## GeBiInTe4, sheet
DFT (PBE) results
unit-cell edge length a: 4.296 Å
⟨dNN⟩: 2.971 Å
thickness t measured between outermost atomic centres: 10.98 Å

## LiSbS2 (space group C2/c), +0.5% biaxial strain parallel to (100)
DFT (PBEsol) results
unit-cell edge length a: 7.587 Å
unit-cell parameter b: 7.634 Å
cell length c: 6.682 Å
ρ_calc: 4.037 g/cm3
⟨dNN⟩: 2.615 Å
shortest Li nearest-neighbour distance: 2.669 Å
experimental value: LiSbS2 (C2/c): a = 8.021, b = 7.924, c = 6.699 Å (293 K, powder X-ray diffraction, on the paper's own axes)

## AsTaF8 (space group Cmmm), pressurized to 1.5 GPa
PBE+D3(BJ) results
unit-cell edge length a: 5.789 Å
cell length c: 6.770 Å
ρ_calc: 4.824 g/cm3
⟨dNN⟩: 1.905 Å
average As-site bond length (6 nearest neighbors): 2.150 Å

## rhombohedral silver bismuth selenide (space group R-3m)
DFT (r2SCAN) results
unit-cell edge length a: 4.169 Å
cell length c: 19.80 Å
ρ_calc: 7.936 g/cm3
⟨dNN⟩: 2.897 Å
experimental value: a = 4.165, c = 19.793 Å (diffraction); AgBiSe2 (room-temperature phase, hexagonal, P-3m1): density = 7.94 g/cm³ (298 K, X-ray)